{"formula": "monoclinic AlBNP", "sg": "C2/m", "xc": "rev-vdW-DF2", "volume [Å³ per atom]": 12.8}
{"formula": "hexagonal FeGe", "sg": "P6/mmm", "measured": "FeGe (P213): volume = 12.89 Å³/atom (diffraction)", "xc": "DFT-r2SCAN", "volume [Å³ per atom]": 14.8}
{"formula": "trigonal ordered GaP0.375Sb0.625", "sg": "P3m1", "xc": "DFT-PBEsol", "computed band gap [eV]": 0.00}
{"formula": "orthorhombic Ba4Ga3Si", "sg": "Pmm2", "xc": "DFT (LDA)", "remark": "doubtful: it includes the strain energy of another functional's geometry", "formation energy [eV per atom]": -0.38}
{"formula": "tetragonal Pb3CdSe4", "sg": "I4/mmm", "case": "at 4 GPa", "xc": "DFT-HSE06", "computed band gap [eV]": 0.23}
{"formula": "rhombohedral LuCr2AlO6", "sg": "R3", "xc": "HSEsol", "remark": "without LO-TO splitting", "highest zone-center phonon frequency [cm⁻¹]": 722}
{"formula": "B8 magnesium telluride", "case": "+1% uniaxial strain along [1-100]", "measured": "unstrained MgTe (P63mc): volume = 33.00 Å³/atom (diffraction)", "xc": "DFT-PBEsol", "volume [Å³ per atom]": 25.9}
{"formula": "δ-Pd2Al3", "sg": "P-3m1", "case": "+1.12% shear strain between [0001] and [11-20]", "xc": "MACE-MPA-0 (machine-learned potential)", "energy relative to the unstrained cell [meV/atom]": 0.377, "shear stress [GPa]": 0.667}
{"formula": "trigonal Hf3TaSe8", "sg": "P-3m1", "xc": "TPSS", "density of states within about 0.4 eV of the Fermi level [states/eV per atom]": 0.247}
{"formula": "rhombohedral CdMnTe2", "sg": "R3m", "xc": "DFT (LDA)", "remark": "not the ground state", "formation energy [eV per atom]": -0.12}
{"formula": "tetragonal Sc2Pd3Ag", "sg": "P4mm", "case": "-2% biaxial strain in the (001) plane", "xc": "DFT (LDA)", "density of states within about 0.2 eV of the Fermi level [states/eV per atom]": 0.597}
{"formula": "triclinic C10H2F4O2S", "sg": "P-1", "xc": "evGW@r²SCAN", "computed band gap [eV]": 6.13}
{"formula": "orthorhombic ordered HfS1.5Se0.5", "sg": "Fmm2", "case": "at 12 GPa", "xc": "r²SCAN+D3(BJ)", "volume [Å³ per atom]": 16.7}
{"formula": "Nb3TaMo4", "sg": "P4/mmm", "xc": "DFT-PBEsol", "elastic constant C33 [GPa]": 407.0, "elastic constant C44 [GPa]": 65.49, "Poisson's ratio (Hill average)": 0.336, "longitudinal speed of sound in a polycrystal [km/s]": 5.730, "transverse speed of sound in a polycrystal [km/s]": 2.851, "elastic Debye temperature [K]": 375.6}
{"formula": "orthorhombic Nb3Ru6Ti2Al", "sg": "Immm", "xc": "DFT-r2SCAN", "lattice constant a [Å]": 4.383, "lattice constant b [Å]": 6.197, "lattice constant c [Å]": 13.18, "density [g/cm³]": 9.349, "mean distance to the nearest neighbour [Å]": 2.677}
{"formula": "trigonal Co6PtGe4", "sg": "P3m1", "xc": "BEEF-vdW", "remark": "doubtful: it includes the strain energy of another functional's geometry", "formation energy [eV per atom]": -0.03}
{"formula": "Na2AgTlF6", "sg": "R3", "case": "-3% biaxial strain in the (11-20) plane", "xc": "DFT-HSE06", "mean electron effective mass [electron masses]": 0.60}
{"formula": "Hg3ZnS2Te2", "sg": "P3m1", "case": "-1.2% biaxial strain in the (0001) plane", "xc": "SevenNet-l3i5+D3(BJ) (machine-learned potential)", "energy relative to the unstrained cell [meV/atom]": 1.731, "mean in-plane stress, positive in tension [GPa]": -0.808}
{"formula": "trigonal sodium hexafluorotitanate", "sg": "P-31m", "xc": "MS-B86bl", "computed smallest direct gap [eV]": 5.236}
{"formula": "trigonal SrCaNI", "sg": "P-3m1", "case": "P3m1 order with 50% unlike pairs", "xc": "DFT-HSE06", "volume [Å³ per atom]": 24.8}
{"formula": "tetragonal Cu5Zn4Ga", "sg": "P4/mmm", "case": "on the lattice of Cu5Zn4Sn", "xc": "r²SCAN+SOC", "density of states within about 0.2 eV of the Fermi level [states/eV per atom]": 0.246}
{"formula": "orthorhombic SrAsF", "sg": "Cmcm", "case": "on the lattice of BaAsF", "xc": "DFT-r2SCAN", "remark": "doubtful: the k-mesh, or the interpolation on it, may be too coarse", "density of states within about 0.2 eV of the Fermi level [states/eV per atom]": 0.157}
{"formula": "orthorhombic Lu3NbO7", "sg": "Pnma", "xc": "MACE-MPA-0+D3(BJ) (machine-learned potential)", "lowest optical phonon at the zone centre (negative if imaginary) [cm⁻¹]": 33.70}
{"formula": "tetragonal carbon dioxide", "sg": "P42/mnm", "case": "started as P42/mnm", "xc": "RPA@r²SCAN", "formation energy [eV per atom]": -1.38}